DFT results

| Crystal | Space group | System | Theory | Remark | Result | measured |
|---|---|---|---|---|---|---|
| Hf2ZrSnSe4S4 | C2/m | - | r2SCAN+rVV10 | - | average distance between Se and its 3 nearest neighbours 2.679 Å; average distance between S and its 3 nearest neighbours 2.574 Å | - |
| Mg₃Cu₃In | R-3m | - | DFT-PBEsol | doubtful | density of states N(E) averaged over approximately E_F ± 0.2 eV 0.327 states/eV per atom | - |
| SrCuPb | I4₁md | lattice parameters set to SrCuGe values | MS0 | - | density of states N(E) averaged over approximately E_F ± 0.2 eV 0.406 states/eV per atom | - |
| Sr₂FeCuO₆ | R-3 | lattice parameters set to Sr₂FeAuO₆ values | DFT-HSE06 | - | maximum local spin moment 2.936 μ_B | - |
| Sr2SnO4 | Cmce | -2% biaxial strain in the (100) plane | DFT-r2SCAN | - | lowest zone-centre optic mode frequency (negative when imaginary) -25.43 cm⁻¹ | - |
| Ge3C | R-3m | - | DFT-r2SCAN | without LO-TO splitting | top zone-centre optical mode 651 cm⁻¹ | - |
| Ti₄PtCu | P4/mmm | lattice parameters set to Ti₄PtAg values | DFT-HSE06 | - | density of states N(E) averaged over approximately E_F ± 0.2 eV 0.495 states/eV per atom | - |
| CuAl5 | P-3m1 | on the lattice of AgAl5 | DFT-r2SCAN | - | density of states N(E) averaged over approximately E_F ± 0.2 eV 0.395 states/eV per atom; free-carrier plasma energy averaged over all directions 9.158 eV; intraband plasma frequency ω_p (E ∥ ab) 9.665 eV; bare c-axis plasma frequency ω_p,c 8.046 eV; orientationally averaged ρλ figure of merit 6.884 10⁻¹⁶ Ω m²; resistivity–mean free path product in the basal plane 6.270 10⁻¹⁶ Ω m² | - |
| Rh₂PtInB | P4/mmm | - | DFT-r2SCAN | doubtful: the average over energy may be far from the value at the Fermi level itself, and can even change the other way | density of states N(E) averaged over approximately E_F ± 0.2 eV 0.155 states/eV per atom | - |
| AuIn₃P₂Se₂ | P-4m2 | - | DFT (LDA) | - | calculated band gap E_g 0.0 eV | - |
| TlNbOBr₄ | C2 | +3.6% shear deformation between [010] and [100] | r2SCAN+rVV10 | without LO-TO splitting | top zone-centre optical mode 696 cm⁻¹ | - |
| BaLaZn₂In₂ | P-3m1 | - | DFT-r2SCAN | - | E_form -0.5 eV per atom | - |
| CuHfP₂ | P4/nmm | - | MS-B86bl | - | atomic volume 15 Å³/atom | - |
| ordered In₀.₂₅Ga₀.₂₅Al₀.₅N | I-42m | under biaxial strain of +1.2% in the (001) plane | PET-OMat-S (machine-learned potential) | without LO-TO splitting | top zone-centre optical mode 636 cm⁻¹ | - |
| Ca2ScRuO6 | Fm-3m | - | rMS-RPBEl | not the ground state | E_form -2.3 eV per atom | - |
| TiNbAlN | P-6m2 | - | DFT-PBEsol | - | atomic volume 13 Å³/atom | - |
| W₂IrNi | Pmmm | - | PET-OMat-S (machine-learned potential) | - | E_form -0.1 eV per atom | - |
| AlIn3PAsSb2 | Cm | - | DFT-PBEsol | - | compression modulus 52 GPa | - |
| Ti3Pt4 | I4/mmm | +1.6% uniaxial strain along [100], other dimensions held | MEAM (force field) | without LO-TO splitting | top zone-centre optical mode 314 cm⁻¹ | - |
| Na₂InYIBr₅ | P1 | lattice parameters set to Na₂InSbIBr₅ values | DFT-r2SCAN | - | average nearest-neighbor distance ⟨d_NN⟩ 2.889 Å; ⟨d_NN⟩ (Y site, 6-fold coordination) 2.852 Å | - |
| BeTe (beryllium telluride) | F-43m | - | PBEsol+D3(BJ) | without LO-TO splitting | top zone-centre optical mode 495 cm⁻¹ | BeTe (F-43m): highest zone-centre phonon 461 cm⁻¹ (film, Raman scattering) |
| HfFe5 | F-43m | at 5 GPa | optB88-vdW | - | density of states N(E) averaged over approximately E_F ± 0.2 eV 0.993 states/eV per atom; spin polarization around the Fermi energy -26.77 %; maximum local spin moment 2.725 μ_B | - |
| Al₄NAs₃ | Amm2 | - | r2SCAN+rVV10 | doubtful: the average over energy may be far from the value at the Fermi level itself, and can even change the other way | density of states N(E) averaged over approximately E_F ± 0.2 eV 0.080 states/eV per atom | - |
| MgCd₂S₂Se | I-4m2 | - | DFT-PBEsol | - | E_form -0.9 eV per atom | - |
| Mg2CdZn2Te5 | I-4m2 | - | PET-MAD-S 1.6 (machine-learned potential) | without LO-TO splitting | top zone-centre optical mode 304 cm⁻¹ | - |
| LiLa₂TaO₆ | P2₁/c | - | DFT-PBEsol | - | atomic volume 13 Å³/atom | - |
| 1T-zirconium ditelluride | - | +3% uniaxial strain parallel to [11-20] | HSE06+D3(BJ) | - | atomic volume 28 Å³/atom | - |
| Sc₂Ru₃Pt | R-3m | - | DFT-PBEsol | - | lowest zone-centre optic mode frequency (negative when imaginary) 74.41 cm⁻¹ | - |
| TiNBr (titanium nitride bromide) | R-3m | -3% uniaxial deformation along [11-20], cell otherwise fixed | DD-RSH-CAM | - | calculated band gap E_g 1.7 eV | - |
| Ru₂CoAl₄ | R-3m | - | PET-OMat-S (machine-learned potential) | - | atomic volume 14 Å³/atom | - |
| RuNiAgAl₂ | I4mm | under biaxial strain of +2.25% in the (001) plane | optB86b-vdW | - | density of states N(E) averaged over approximately E_F ± 0.2 eV 0.424 states/eV per atom; total energy per atom referenced to zero strain 9.495 meV/atom; mean in-plane stress σ_∥ (positive = tensile) 4.971 GPa | - |
| NiZnTe | F-43m | - | PET-OMat-S (machine-learned potential) | - | modulus of rigidity (Hill average) 22.44 GPa; isotropic Young's modulus in the Voigt–Reuss–Hill (VRH) scheme 62.16 GPa; elastic modulus C11 123.1 GPa; elastic modulus C12 73.67 GPa; elastic modulus C44 21.03 GPa; Poisson's ratio (Voigt–Reuss–Hill average) 0.385 | - |